{"compound": "rhombohedral ZnMo3Hf2", "space_group": "R-3m", "method": "DFT (r2SCAN)", "enthalpy of formation [eV atom⁻¹]": -0.1}
{"compound": "hexagonal VNbB4", "space_group": "P6/mmm", "method": "DFT (r2SCAN)", "V/N [A^3/atom]": 8}
{"compound": "1T-germanium diiodide", "method": "r2SCAN+D4", "calculated difference between the minimum direct gap and the fundamental band gap of the freestanding monolayer [eV]": 0.35, "depth of the highest occupied state below the vacuum level in an isolated layer [eV]": 6.05, "ΔE_vac across an isolated layer [eV]": 0.00, "calculated bandgap difference ΔEg (isolated layer minus bulk crystal) [eV]": 0.20, "net sheet magnetisation of a free-standing layer [μB per nm²]": 0}
{"compound": "hexagonal Ru3Th7", "space_group": "P63mc", "method": "DFT (r2SCAN)", "V/N [A^3/atom]": 27}
{"compound": "rhombohedral thallium indium diselenide", "space_group": "R-3m", "method": "DFT (r2SCAN)", "enthalpy of formation [eV atom⁻¹]": -0.7}
{"compound": "BaTeO3", "space_group": "R3m", "method": "hybrid DFT (HSE06)", "calculated direct gap Eg^dir [eV]": 2.86, "lab value": "BaTeO3 (P21/m): smallest direct gap 3.8 eV (powder, diffuse reflectance)"}
{"compound": "rhombohedral Zn3CuTa2", "space_group": "R-3m", "method": "DFT (r2SCAN)", "V/N [A^3/atom]": 14}
{"compound": "trigonal Zn2CaP2", "space_group": "P-3m1", "method": "DFT (r2SCAN)", "enthalpy of formation [eV atom⁻¹]": -0.9}
{"compound": "tetragonal NbTa2Si", "space_group": "I-4", "method": "DFT (r2SCAN)", "net spin moment [μ_B/atom]": 0.0}
{"compound": "tetragonal Hg2Ca3", "space_group": "P4/mbm", "method": "r2SCAN, from the Fermi surface", "mean plasma frequency [eV]": 4.02}
{"compound": "BaMg5", "space_group": "P6/mmm", "method": "DFT (r2SCAN)", "net spin moment [μ_B/atom]": 0.0}
{"compound": "CrB-type AlHf", "space_group": "Cmcm", "method": "isotropic Eliashberg theory in PBEsol", "superconducting transition temperature from isotropic Eliashberg theory [K]": 0.5}
{"compound": "tetragonal Ga2YLa2", "space_group": "P4/mbm", "method": "DFT (r2SCAN)", "enthalpy of formation [eV atom⁻¹]": -0.6}
{"compound": "PbGeTe2", "space_group": "R3m", "method": "r2SCAN+rVV10", "theoretical density [g cm⁻³]": 7.29, "energy above the convex hull of competing phases [meV atom⁻¹]": 47, "cohesion energy [eV atom⁻¹]": 3.27}
{"compound": "monoclinic Zr3Po3I2Cl12", "space_group": "P2", "method": "r2SCAN with spin-orbit coupling", "spin splitting at the bottom of the conduction band with the r2SCAN meta-GGA [meV]": 255, "linear spin-splitting coefficient at the conduction band minimum (r2SCAN) [eV Å]": 2.09, "r2SCAN Rashba fraction of the CBM spin texture [%]": 0.0, "uniaxial spin fraction at the CB edge (r2SCAN) [%]": 100, "r2SCAN overall share of conduction-band-edge spins along a single axis [%]": 100, "ΔE_valley (VBM, r2SCAN) [meV]": 0.000}
{"compound": "cubic IrAsSe", "space_group": "P213", "method": "r2SCAN+rVV10", "theoretical density [g cm⁻³]": 10.89, "energy above the convex hull of competing phases [meV atom⁻¹]": 8, "cohesion energy [eV atom⁻¹]": 5.07, "lab value": "IrAsSe (pyrite-type derivative): density 10.97 g/cm³ (298 K, X-ray density)"}